DFT results

cubic ZrPbO<sub>3</sub> (Pm-3m, No. 221)
functional: PBEsol
volume per atom: 14.2 Å3/atom
expt.: ZrPbO3 (Pbam): volume = 14.25 Å³/atom (300 K, diffraction)

InS (P-6m2, No. 187), (0001)-plane biaxial strain: +3%
functional: LDA
volume per atom: 25.8 Å3/atom
expt.: unstrained InS (Pnnm): volume = 23.29 Å³/atom (diffraction)

Zn<sub>2</sub>LaB (P6<sub>2</sub>22, No. 180)
functional: SevenNet-l3i5 (machine-learned potential)
volume per atom: 18.4 Å3/atom

PbLi<sub>2</sub>GeS<sub>4</sub> (I-4, No. 82)
functional: PBEsol
volume per atom: 23.5 Å3/atom

Ga2TeSe (R3m), at 8 GPa
functional: revPBE+D3(BJ)
volume per atom: 23.6 Å3/atom

AlB2-type YB<sub>2</sub> (P6/mmm, No. 191)
functional: rSCAN
volume per atom: 12.1 Å3/atom
expt.: volume = 11.98 Å³/atom (diffraction)

SiC (P-6m2, No. 187)
functional: r²SCAN
volume per atom: 10.9 Å3/atom
expt.: SiC (R3m): volume = 10.35 Å³/atom (diffraction)

Zr<sub>3</sub>Hf<sub>2</sub>O<sub>10</sub> (I4/mmm, No. 139), (001)-plane biaxial strain: +1%
functional: PET-OMAD-S (machine-learned potential)
volume per atom: 10.9 Å3/atom

TiZrBa<sub>2</sub>O<sub>6</sub> (P4mm, No. 99)
functional: SevenNet-0+D3(BJ) (machine-learned potential)
volume per atom: 14.2 Å3/atom

InScYN<sub>3</sub> (Imm2, No. 44)
functional: r2SCAN+rVV10
volume per atom: 12.9 Å3/atom

S (C2/m, No. 12)
functional: optB88-vdW
volume per atom: 18.6 Å3/atom
expt.: S (Fddd): volume = 25.76 Å³/atom (298 K, diffraction)

ZnPbSiSe<sub>4</sub> (I-4, No. 82)
functional: PET-MAD-S 1.6+D3(BJ) (machine-learned potential)
volume per atom: 28.5 Å3/atom

SiC<sub>7</sub> (P-43m, No. 215)
functional: Tersoff (force field)
volume per atom: 6.7 Å3/atom

AlGaIn2P4 (No. 42)
functional: PBE
volume per atom: 23.5 Å3/atom

Ni<sub>3</sub>PdGe<sub>2</sub>Si<sub>2</sub> (Pm, No. 6), (010)-plane biaxial strain: +1.5%
functional: MACE-MPA-0 (machine-learned potential)
volume per atom: 13.6 Å3/atom

AuPd<sub>6</sub>Fe (P4/mmm, No. 123)
functional: MACE-MPA-0 (machine-learned potential)
volume per atom: 15.4 Å3/atom

Sn2PI (Pmc21), -2.25% biaxial strain in the (100) plane
functional: rev-vdW-DF2
volume per atom: 30.4 Å3/atom

IrAl<sub>2</sub> (P4/mmm, No. 123)
functional: MACE-MPA-0 (machine-learned potential)
volume per atom: 17.0 Å3/atom

RuPtO4 (Cmmm), +1.5% uniaxial strain along [010]
functional: SevenNet-l3i5 (machine-learned potential)
volume per atom: 11.3 Å3/atom

Sb4Se3S3 (Pmn21)
functional: PET-MAD-S 1.6+D3(BJ) (machine-learned potential)
volume per atom: 26.3 Å3/atom

NbSiC2 (P3m1), +1.2% biaxial strain in the (11-20) plane
functional: PBE
volume per atom: 12.6 Å3/atom

δ-TiH<sub>2</sub> (Fm-3m, No. 225), under uniaxial strain of -1.2% in the [111] direction
functional: r²SCAN
volume per atom: 7.2 Å3/atom
expt.: unstrained TiH2 (Fm-3m): volume = 7.42 Å³/atom (diffraction)

GeSi3 (R3m), +2.4% uniaxial strain along [0001]
functional: PBEsol
volume per atom: 21.0 Å3/atom

In<sub>2</sub>Ag (R3m, No. 160), under uniaxial strain of +0.75% in the [11-20] direction
functional: LDA
remark: doubtful: the cells may differ in a second way, such as a distortion that only some of them made, so their differences needn't come from the stated change
volume per atom: 21.6 Å3/atom
expt.: unstrained In2Ag (I4/mcm): volume = 22.17 Å³/atom (diffraction)

CdMgS<sub>2</sub> (R3m, No. 160)
functional: PBEsol
volume per atom: 23.6 Å3/atom

VTa<sub>3</sub>C<sub>4</sub> (C2/m, No. 12), C2/m-ordered
functional: SevenNet-0 (machine-learned potential)
volume per atom: 10.7 Å3/atom

Cd<sub>2</sub>CaP<sub>2</sub> (P-3m1, No. 164), 6 GPa
functional: MACE-MPA-0 (machine-learned potential)
volume per atom: 21.1 Å3/atom
expt.: Cd2CaP2 (P-3m1) at ambient pressure: volume = 22.28 Å³/atom (diffraction)

Ga<sub>5</sub>N<sub>4</sub>As (I-4m2, No. 119)
functional: AM05
volume per atom: 13.4 Å3/atom

WMo3S4Te4 (P3m1)
functional: rVV10
volume per atom: 22.2 Å3/atom

Mo<sub>4</sub>SSe<sub>3</sub>Te<sub>4</sub> (P3m1, No. 156), (0001)-plane biaxial strain: -0.8%
functional: PBE+D3(BJ)
volume per atom: 21.1 Å3/atom

TiHfPb<sub>2</sub>O<sub>6</sub> (P4/mmm, No. 123), optimization started from an orthorhombic Pmmm cell
functional: PBE
volume per atom: 13.5 Å3/atom

PbFCl-type LaOI (P4/nmm)
functional: PW91
volume per atom: 29.7 Å3/atom
expt.: volume = 26.12 Å³/atom (diffraction)